Calculated properties

1T-PdTe2 by BEEF-vdW → calculated bandgap energy 0.0 eV; vs lab value: band gap 0 eV (a metal, no gap)
ScSI (space group Pmmn) by MS2 → cell length a 3.915 Å, length of lattice vector b 5.085 Å, c 9.517 Å
Mn3O4 (space group I4_1/amd) by DFT (PBEsol) → calculated smallest direct gap 0.73 eV
Bi4GeTe7 (space group P-3m1) by DFT (r2SCAN) → E_form -0.2 eV per atom; vs lab value: formation enthalpy -191 kJ/mol
Li2In2GeSe6 (space group Cc), after r2SCAN+rVV10 structural relaxation by QSGW → calculated smallest direct gap 3.16 eV; vs lab value: band gap 2.3 eV (powder)
RbCoF3 (space group Pm-3m) by optB86b-vdW → cell length a 4.120 Å; vs lab value: a = 4.141 Å (cubic perovskite, 298 K)
rock-salt SrO (space group Fm-3m) by AM05 → G_iso 57.8 GPa, aggregate Young's modulus 143 GPa, Poisson's ratio (polycrystalline average) 0.234, elastic tensor component C11 173 GPa, elastic tensor component C12 47.9 GPa, elastic tensor component C13 47.9 GPa; vs lab value: shear modulus 58.1 GPa (298 K), Young's modulus 143 GPa (cubic, polycrystal, 293 K, isotropic average from single-crystal data), Poisson's ratio 0.21 (cubic, 293 K, polycrystal average from single-crystal data), C11 173 GPa, C12 45 GPa
NaAlGe (space group P4/nmm) by vdW-DF2 → cell volume per atom 23 Å^3/atom; vs lab value: volume 21.46 Å³/atom (diffraction)
chalcopyrite CdSiAs2, with r2SCAN cell and atomic positions by G0W0 from r2SCAN, plus r2SCAN's shift by spin-orbit coupling → calculated bandgap energy 1.4 eV; vs lab value: band gap 1.6 eV (chalcopyrite, 298 K)
LaB4 (space group P4/mbm) by MS2 → cell volume per atom 11 Å^3/atom; vs lab value: volume 11.21 Å³/atom (diffraction)
spinel ZnSc2S4, with r2SCAN cell and atomic positions by PBE0 → calculated smallest direct gap 2.24 eV; vs lab value: optical gap 2.1 eV (at 300 K, by optical measurement)
Rb3Nb2AsSe11 (space group Cc), after r2SCAN+rVV10 structural relaxation by an optimally tuned hybrid with spin-orbit coupling → calculated bandgap energy 2.2 eV
PdGa (space group P213) by rev-vdW-DF2 → E_form -0.6 eV per atom; vs lab value: formation enthalpy -143 kJ/mol (give or take 0.024, by high-temperature direct synthesis calorimetry)
RbSb (space group P212121) by BLYP → cell length a 7.520 Å, length of lattice vector b 7.763 Å, c 13.314 Å; vs lab value: a = 7.197, b = 7.315, c = 12.815 Å (diffraction, on the paper's own axes)
hübnerite (MnWO4) by B3LYP (remark: the highest of several in any direction) → LO phonon frequency at Γ 886 1/cm
CsCl-type TiRu, with r2SCAN cell and atomic positions by RPA → energy of cohesion 6.37 eV per atom
BaSi2O5 (space group Pnma) by r2SCAN+rVV10 → energy of cohesion 6.48 eV per atom
Tl6SI4 (space group P4/mnc) by MS2 → calculated smallest direct gap 1.65 eV; vs lab value: band gap 2.04 eV
huntite-type GdFe3(BO3)4 by PBE+U → G_iso 52.6 GPa, aggregate Young's modulus 142 GPa, Poisson's ratio (polycrystalline average) 0.350, elastic tensor component C11 297 GPa, elastic tensor component C12 165 GPa, elastic tensor component C13 94.9 GPa
CsCl-type TmCd (space group Pm-3m) by revPBE+D3 → elastic tensor component C33 86.0 GPa, elastic tensor component C44 53.5 GPa, elastic tensor component C66 53.5 GPa
MoPt2-type VPt2, with r2SCAN cell and atomic positions by RPA → E_form -0.6 eV per atom; vs lab value: formation enthalpy -111.6 kJ/mol, or -0.3856 eV/atom (direct synthesis calorimetry at 1473 K)
EuBiW2O9 (space group Pnma) by r2SCAN+D4 → net magnetic moment μ 0.5 Bohr magnetons per atom
B1 LaTe by r2SCAN0 → bulk modulus 62 GPa; vs lab value: bulk modulus 55 GPa
ZnAl2O4 spinel by hybrid DFT (HSE06) (remark: the highest polar mode's) → TO phonon frequency at Γ 658 1/cm